Calculated properties

[PBEsol] Sr2Zn3O5 (space group Immm): V/N = 12.8 Å3/atom
[r2SCAN+SOC] NaIrS2 (space group R-3m, rhombohedral): V/N = 17.8 Å3/atom
[BLYP] Ag2InAuSn2 (space group P-4m2): V/N = 26.7 Å3/atom
[optB86b-vdW] Fe2Co (space group Fd-3m, cubic): V/N = 11.2 Å3/atom
[PBEsol] YTeF (space group P4/nmm, tetragonal): V/N = 24.0 Å3/atom
[HISS] VTiCN (space group P2/m, monoclinic): V/N = 8.9 Å3/atom
[PBEsol+D3(BJ)] Ga2AlNP2 (space group I-4m2, tetragonal), ε_[001] = +1.5%, uniaxial: V/N = 16.6 Å3/atom
[PBEsol] Pb3MgPtTe5 (space group R3m, rhombohedral): V/N = 28.9 Å3/atom
[vdW-DF-cx] Hg3ZnSe4 (space group I-42m): V/N = 27.2 Å3/atom
[r2SCAN] In2Al3As4Sb (space group R3m, rhombohedral): V/N = 26.3 Å3/atom
[PBEsol] wurtzite H4NF, under an applied pressure of 12 GPa: V/N = 7.2 Å3/atom; vs lab value: H4NF (P63mc) at ambient pressure: volume 10.17 Å³/atom (diffraction)
[HSE06] Sr2Ir2ZnCd3 (space group Pm): V/N = 24.9 Å3/atom
[PBEsol] IrGe2 (space group Pnnm, orthorhombic): V/N = 16.9 Å3/atom
[LDA] AgCuZnSnTe4 (space group I-4, tetragonal): V/N = 29.1 Å3/atom
[PET-OMAD-S (machine-learned potential)] Na2ScGaS4 (space group I-4, tetragonal): V/N = 24.1 Å3/atom
[HSE06] SrYAgSe3 (space group Cmcm): V/N = 25.8 Å3/atom
[r2SCAN-L] InAl3P2As2 (space group R3m, rhombohedral): V/N = 22.9 Å3/atom
[optB88-vdW] Sn6STe5 (space group P-3m1, trigonal), under an applied pressure of 3 GPa: V/N = 29.6 Å3/atom
[r2SCAN+D3(BJ)] Sc4Se3SCl4 (space group Fmm2, orthorhombic): V/N = 24.2 Å3/atom
[PET-OMat-S (machine-learned potential)] HfZrNi4Al2 (space group P-6m2): V/N = 14.5 Å3/atom
[r2SCAN] K3LuV2O8 (space group P-3m1, trigonal): V/N = 15.9 Å3/atom; vs lab value: volume 16.07 Å³/atom (293 K, diffraction)
[PBEsol] Cs4Si2AsP3 (space group Cm, monoclinic): V/N = 32.7 Å3/atom
[CAM-B3LYP+SOC] Cd3ZnS3Se (space group Pm, monoclinic): V/N = 24.9 Å3/atom
[rVV10] PtNO2F6 (space group Cmmm, orthorhombic), under an applied pressure of 6 GPa: V/N = 11.2 Å3/atom
[PET-OMat-S (machine-learned potential)] thortveitite-type Lu2Si2O7, under an applied pressure of 12 GPa: V/N = 11.8 Å3/atom; vs lab value: Lu2Si2O7 (C2/m) at ambient pressure: volume 12.51 Å³/atom (293 K, diffraction)
[optB88-vdW] RhAl3 (space group C2/c, monoclinic) (remark: doubtful: it relaxed to a cell whose proportions differ from the given one's by over 8%): V/N = 15.3 Å3/atom
[rVV10] CaTlSeBr (space group R3m, rhombohedral): V/N = 31.5 Å3/atom
[PET-OMat-S (machine-learned potential)] Be2SnGeAs4 (space group I-4, tetragonal): V/N = 21.6 Å3/atom
[HSE06] CrCu3As2 (space group P-4m2, tetragonal): V/N = 15.0 Å3/atom
[r2SCAN+D3(BJ)] AuGaTe2 (space group I-42d, tetragonal): V/N = 29.5 Å3/atom
[LDA] CaZn2AlSi (space group I-4m2, tetragonal): V/N = 17.3 Å3/atom
[r2SCAN+D3(BJ)] 1T-SnSe2, ε_[11-20] = +1.5%, uniaxial: V/N = 26.5 Å3/atom; vs lab value: unstrained SnSe2 (P-3m1): volume 25.74 Å³/atom (diffraction)